| crystal | symmetry | system | theory | remark | result | lab value |
|---|---|---|---|---|---|---|
| TiW2Cu | P4mm | - | PET-MAD-S 1.6 (machine-learned potential) | - | volume 15.0 Å³ per atom | - |
| rutile TaO2 | P42/mnm | -3.6% biaxial strain in the (110) plane | HSE06 hybrid DFT | - | density of states within about 0.2 eV of the Fermi level 0.207 states/eV per atom | - |
| CuPtO3 | R-3 | - | MACE-MPA-0 (machine-learned potential) | - | elastic constant C44 17.59 GPa; Poisson's ratio (Hill average) 0.366; longitudinal speed of sound in a polycrystal 3.862 km/s; transverse speed of sound in a polycrystal 1.776 km/s; elastic Debye temperature 266.2 K | - |
| Cu4NaRbCl4I2 | Pm | - | DFT (PBEsol) | - | volume 24.7 Å³ per atom | - |
| PdRb2H6 | Fm-3m | biaxially strained by +1% in the (001) plane, cell otherwise fixed | mBJ | doubtful | mean electron mass 1.11 electron masses | - |
| SnSe | - | two-dimensional structure, +6% in-plane biaxial strain | SevenNet-0 (machine-learned potential) | without LO-TO splitting | top optical phonon 171 cm⁻¹ | - |
| Ti2NiF9 | P-3m1 | - | CHGNet 0.3.0 (machine-learned potential) | - | shear modulus (Hill average) 32.90 GPa; Young's modulus (Hill average) 88.10 GPa; elastic constant C11 132.4 GPa; elastic constant C12 58.46 GPa; elastic constant C13 80.85 GPa; elastic constant C33 115.6 GPa | - |
| Nb7Si | I4/mmm | fixed V7Si cell | LAK | - | density of states within about 0.2 eV of the Fermi level 0.762 states/eV per atom | - |
| C2H18HgN2O12S2 | P-1 | at 1 gigapascals | DFT-LDA | - | mean electron mass 1.20 electron masses | - |
| ZrTiVTe6 | Cm | - | r2SCAN meta-GGA | not the ground state; doubtful: it includes the strain energy of another functional's geometry | energy of formation -0.76 eV per atom | - |
| PbMo3Nb3Ge | R3 | - | PET-OMAD-S (machine-learned potential) | - | shear modulus (Hill average) 82.35 GPa; Young's modulus (Hill average) 215.3 GPa; elastic constant C11 292.9 GPa; elastic constant C12 129.2 GPa; elastic constant C13 138.2 GPa; elastic constant C33 281.7 GPa | - |
| tetragonal PbCsBr3 | - | ε = -3% along [100], all other strain components zero | PET-MAD-S 1.6 (machine-learned potential) | - | energy relative to the unstrained cell 3.519 meV/atom; uniaxial stress, positive in tension -0.912 GPa | - |
| Rb2TiWN4 | I-4 | +2% biaxial strain in the (001) plane | r2SCAN meta-GGA | - | mean electron mass 0.56 electron masses | - |
| Pb2Ga2KCs | P4mm | - | PET-MAD-S 1.6 (machine-learned potential) | doubtful: it relaxed to a cell whose proportions differ from the given one's by over 8% | lowest optical phonon at the zone centre (negative if imaginary) 13.29 cm⁻¹ | - |
| UAl3 | Pm-3m | - | r2SCAN meta-GGA | - | transverse speed of sound in a polycrystal 3.300 km/s; elastic Debye temperature 401.4 K | Debye temperature 378 K (calorimetric, compacted powder, from low-temperature T^3 term, adiabatic calorimetry) |
| W3Se3S2Te | Cm | - | DFT-LDA | - | volume 19.4 Å³ per atom | - |
| AlPt4 | I4/m | - | AM05 | doubtful: it includes the strain energy of another functional's geometry | energy of formation -0.46 eV per atom | - |
| SiO2 | P6322 | -1.6% uniaxial strain along [0001] | r2SCAN+D4 | - | mean electron mass 0.57 electron masses | SiO2 (amorphous): electron mass 0.5 m_e (film, tunnelling effective mass, thermally grown thin oxide, Fowler-Nordheim tunnelling) |
| NiCa2Si3 | P-62m | - | r2SCAN meta-GGA | - | density of states within about 0.4 eV of the Fermi level 0.320 states/eV per atom | - |
| BaZrO3 | I4/mcm | +6.75% shear strain between [110] and [001] | rigid-ion Morse (force field) | doubtful | energy relative to the unstrained cell 17.53 meV/atom; shear stress 5.664 GPa | - |
| NaH6PO6 | P212121 | - | DFT (PBEsol) | - | volume 9.5 Å³ per atom | volume 9.77 Å³/atom (diffraction) |
| NaNCO | R3m | at 12 gigapascals | CHGNet 0.3.0 (machine-learned potential) | - | lowest optical phonon at the zone centre (negative if imaginary) 168.3 cm⁻¹ | - |
| Cd2CaSrO4 | I4/mmm | - | DFT (PBEsol) | - | energy of formation -1.77 eV per atom | - |
| WC-type NbN | - | +3% [0001]/[11-20] shear strain | CHGNet 0.3.0 (machine-learned potential) | - | energy relative to the unstrained cell 2.033 meV/atom; shear stress 2.031 GPa | - |
| BiBa2SbO6 | Cm | - | B3PW91 | - | onset of strong absorption (10 per μm) 2.770 eV; reflectance at 589 nm 20.19 %; refractive index at 589 nm 2.611; refractive index at 193 nm 2.076; extinction coefficient at 193 nm 0.725 | - |
| HgMg3Se4 | Pmm2 | - | HSE06 hybrid DFT | - | calculated smallest direct gap 2.283 eV | - |
| SrCrO2 | P4/mmm | on the lattice of SrCuO2 | r2SCAN meta-GGA | doubtful | elastic constant C44 58.94 GPa; Poisson's ratio (Hill average) 0.255; longitudinal speed of sound in a polycrystal 6.984 km/s; transverse speed of sound in a polycrystal 4.005 km/s; elastic Debye temperature 560.0 K | - |
| Sn3Fe3V2 | Pmmm | - | DFT (PBEsol) | - | net moment 0.79 μB per atom | - |
| W2Al3C5 | R-3m | - | DFT (PBEsol) | - | volume 9.9 Å³ per atom | - |
| CdPbSe2 | P3m1 | - | r2SCAN meta-GGA | - | volume 33.7 Å³ per atom | - |
| AlMnNb | P63/mmc | - | DFT-LDA | - | density of states within about 0.2 eV of the Fermi level 0.783 states/eV per atom; spin polarisation near the Fermi level -32.04 %; shear modulus (Hill average) 62.85 GPa; Young's modulus (Hill average) 167.8 GPa; elastic constant C11 268.1 GPa; elastic constant C12 144.5 GPa | - |
| Sc8C4S2TeSe | Imm2 | - | AM05 | - | density of states within about 0.4 eV of the Fermi level 0.176 states/eV per atom | - |